First-principles data

Calculations on Mg2InPN4 (Pmn2_1, no. 31) with HSE06+D3 yield a mean atomic volume of 11.5 Å³ per atom. Calculations on Mn3Pd7 (C2/m) with r2SCAN yield a mean atomic volume of 14.9 Å³ per atom. Calculations on Sr3(BO3)As (P6_3/mmc, no. 194) with r2SCAN yield a lattice thermal conductivity along the a axis at room temperature from the Boltzmann transport equation with r2SCAN of 2.96 W m-1 K-1, a b-axis κ_l at room temperature obtained by solving the BTE with the r²SCAN functional of 2.96 W m-1 K-1, a lattice thermal conductivity along [001] at room temperature obtained by solving the BTE with r2SCAN force constants of 2.56 W m-1 K-1, a phonon mean free path at 50% cumulative lattice thermal conductivity at room temperature (BTE, r2SCAN) of 21.8 nm, a r2SCAN-BTE orientationally averaged lattice thermal conductivity at room temperature in the isotopically pure limit of 2.90 W m-1 K-1 and a Γ_4ph/Γ_total of heat-carrying phonons at room temperature (r2SCAN, BTE) of 7.8 %. Calculations on ScAlCO (P6_3mc, no. 186) with r2SCAN yield a mean atomic volume of 11.6 Å³ per atom. When ScAlCO (R-3m) is measured, the volume is 11.55 Å³/atom (293 K, diffraction).